Calculated properties

WMoTeS2Se, sheet by TPSS (remark: doubtful) => CBM depth below vacuum 4.56 eV
ScPbIO$_6$(11-20) in P312, No. 149, 5.4 Å slab by mBEEF => CBM depth below vacuum 4.94 eV
SnGeBi4Te8 in Cm, sheet, 1 layer by rev-vdW-DF2 (remark: doubtful) => CBM depth below vacuum 5.13 eV
cesium hexafluoroaurate(V) in R-3m, No. 166, (11-20) face, 16.1 Å slab by HSE12 => CBM depth below vacuum 5.77 eV
HgGeS, thin (11-20)-oriented layer, approximately 9 Å thick by r²SCAN => CBM depth below vacuum 4.30 eV
gallium sesquioxide(100) in Pbcn, No. 60, 11.0 Å slab by r2SCAN+D3(BJ) => CBM depth below vacuum 3.81 eV [experiment: Ga2O3 (C2/m): electron affinity = 4 eV (single crystal, (100) face, photoemission spectroscopy)]
Ag3BrI2 in Imm2, (100) surface, 11.3 Å film by HSEsol => CBM depth below vacuum 4.07 eV
wolframite-type ScNbO4 in P2/c, (010) surface, 11.3 Å film by LDA => CBM depth below vacuum 3.57 eV
HfSn4SSe9, sheet by AM05 => CBM depth below vacuum 5.53 eV
AgCuAl2S4 in I-42m, (100) surface, 8.0 Å film by GGA-PBEsol => CBM depth below vacuum 5.07 eV
lithium chloride(110) in F-43m, No. 216, 11.5 Å slab by LAK => CBM depth below vacuum 1.47 eV
ordered Mg$_{0.5}$Hg$_{0.5}$Se(110) in I-42d, No. 122, 8.5 Å slab by GGA-PBEsol => CBM depth below vacuum 4.36 eV